First-principles data

## BaAgP [P6₃/mmc, No. 194], (112̄0) surface, thickness t = 8.9 Å
r2SCAN+SOC results
computed bandgap: 0.85 eV

## ZrNbSe₄ [P2/m, No. 10], ultrathin sheet, 1L
HISS+SOC results
computed bandgap: 0.00 eV

## Hf₄GePN₂ [P6̄m2, No. 187]
DFT-HSE06 results
computed bandgap: 0.00 eV

## BaSbSe₂F [P2₁/c, No. 14], ultrathin sheet, 2 layers thick
r2SCAN+rVV10 results
computed bandgap: 1.41 eV

## SrCa₂Te₃ [Immm, No. 71], (001) surface, thickness t = 13.6 Å
DFT (LDA) results
computed bandgap: 1.11 eV

## LaO₃ [Cmcm, No. 63]
DFT-HSE06 results
remark: doubtful
computed bandgap: 0.29 eV

## ZrCuSi [Pnma, No. 62], (001) surface, thickness t = 14.4 Å
DFT-HSE06 results
computed bandgap: 0.00 eV

## lanthanum diselenide [P2₁/c, No. 14], (001) surface, thickness t = 16.8 Å
DFT-HSE06 results
computed bandgap: 1.60 eV
measured: LaSe2 (P21/c): band gap 1.06 eV (film, optical transmission)

## HgGaAlS₃Se [P1, No. 1]
DFT-HSE06 results
computed bandgap: 2.60 eV

## AlHfNbO₆ [P4₂nm, No. 102]
GW (G0W0 from r2SCAN) results
computed bandgap: 4.16 eV

## YbZnPb [P6₃mc, No. 186]
DFT (LDA) results
remark: 4f levels left out
computed bandgap: 0.00 eV

## Ca2PtO4 [Pbam], (100) surface, 8.6 Å film
DFT-PBEsol results
computed bandgap: 0.33 eV